Simulation summary

Calculations on tetragonal Ti₂Ag₅ (I4/mmm) (uniaxial strain ε = +0.75% along [100]) with r2SCAN yield an electronic density of states near the Fermi level (within about 0.2 eV) of 0.410 states/eV per atom, an E_strain of 0.153 meV atom⁻¹ and a uniaxial stress σ (positive in tension) of 0.503 GPa.

With PBEsol, we obtain for orthorhombic Ba₂AuN (Cmcm) a lowest ω_opt(Γ) (< 0 if imaginary) of -67.29 1/cm.

Calculations on monoclinic Mo₄S₂Te₃Se₃ (Pm) with r²SCAN+rVV10 yield a G_H of 34.11 GPa, a Young's modulus (Voigt–Reuss–Hill average) of 82.70 GPa and a Poisson's ratio (Voigt–Reuss–Hill average) of 0.212.

With HSE06, we obtain for rhombohedral MgCdScN (R3m) (remark: doubtful: it includes the strain energy of another functional's geometry) an enthalpy of formation of -0.1 eV/atom.

Calculations on hexagonal Cu₆Pd₂BiSb (P-6m2) with PBEsol+DMFT yield a largest long-lived d-shell local moment in the paramagnetic state of 0.007 Bohr magnetons, a maximum short-time (τ = 0) d-shell moment of 0.594 Bohr magnetons and a mass enhancement factor of 1.008.

With PET-OMat-S+D3(BJ) (machine-learned potential), we obtain for triclinic CaGe₂O₅ (P-1) (at p = 12 GPa) a V/N of 11 Å³ per atom. Measurements on CaGe2O5 (P-1) at ambient pressure find a volume of 11.35 Å³/atom (diffraction).

With HSE06, we obtain for rhombohedral YNiAl₄Ge₂ (R-3m) a V/N of 18 Å³ per atom.

Calculations on orthorhombic GaSCl (Amm2) ((001)-plane biaxial strain: +1.5%) with HSE12 yield a theoretical min. direct gap of 4.679 eV.

Calculations on cubic Ca₂NbIrO₆ (Fm-3m) with SevenNet-l3i5 (machine-learned potential) (remark: without LO-TO splitting) yield a maximum zone-center phonon frequency (no LO-TO splitting) of 841 1/cm.

Calculations on monoclinic Ba₃SrAu₂O (C2/m) (uniaxial strain ε = -1% along [010]) with r2SCAN yield a V/N of 32 Å³ per atom.

With MS2, we obtain for NaBaHgBi (F-43m) (+1.5% biaxial strain in the (111) plane, other dimensions held) (remark: doubtful) a m_e* of 0.41 mₑ.

Calculations on tetragonal W₅Mo₄ (I4/mmm) (uniaxial strain ε = +1.5% along [110]) with r2SCAN yield an a-axis lattice constant of 9.537 Å, a unit-cell edge length c of 3.157 Å, a ρ of 15.07 g cm⁻³, an average nearest-neighbour interatomic distance of 2.727 Å, a shortest W–neighbor distance in the first coordination shell of 2.727 Å and a d_max from W to its first coordination shell of 2.766 Å.

With PBEsol, we obtain for cubic MnPtNiGa (F-43m) (at p = 12 GPa) a V/N of 12 Å³ per atom.

Calculations on rhombohedral Nb₆W (R-3) with PBEsol yield a V/N of 17 Å³ per atom.

Calculations on trigonal CsNiIrCl₆ (P312) with HSE06 (remark: doubtful) yield a m_e* of 3.09 mₑ.

Calculations on tetragonal zirconium monosulfide (ZrS) (P4/nmm) ((110)-plane biaxial strain: -1.5%) with r2SCAN yield a V/N of 18 Å³ per atom. Experimentally, unstrained ZrS (P4/nmm) has a volume of 19.88 Å³/atom (diffraction).

Calculations on monoclinic Mo₄Pd₄AgAu₃ (C2) with PET-OMat-S (machine-learned potential) yield a V/N of 16 Å³ per atom.

With HSE06, we obtain for rhombohedral HfCoNiSi₃ (R3m) ((0001)-plane biaxial strain: +0.5%) an electronic density of states near the Fermi level (within about 0.2 eV) of 0.236 states/eV per atom.

Calculations on tetragonal Y₃ZrIr₂Rh₂ (P4mm) with SCAN yield an electronic density of states near the Fermi level (within about 0.2 eV) of 0.464 states/eV per atom.

With mTASK, we obtain for C4H12CuN2O4 (P21/c) (at 1 GPa) (remark: doubtful: the run may have ended in a false, metastable or unconverged electronic or spin state) a directional harmonic mean hole mass ⟨1/m_h*⟩⁻¹ of 5.557 mₑ and a highest spin moment of any atom of 0.636 Bohr magnetons.

With r2SCAN, we obtain for rhombohedral Sc₃Ti₅N₈ (R-3m) (uniaxial strain ε = -1% along [1-100]) an electronic density of states near the Fermi level (within about 0.4 eV) of 0.348 states/eV per atom, an E_strain of 1.558 meV atom⁻¹ and a uniaxial stress σ (positive in tension) of -4.607 GPa.

With DD-RSH-CAM, we obtain for rhombohedral Ga₄AlBN₆ (R3) a theoretical E_gap of 4.6 eV.

With PET-OMAD-S (machine-learned potential), we obtain for hexagonal Sc₄InSnC₂ (P-6m2) (remark: without LO-TO splitting) a maximum zone-center phonon frequency (no LO-TO splitting) of 519 1/cm.

With HSE06, we obtain for cubic barium bismuth oxide (BaBiO₃) (Pm-3m) an enthalpy of formation of -1.7 eV/atom.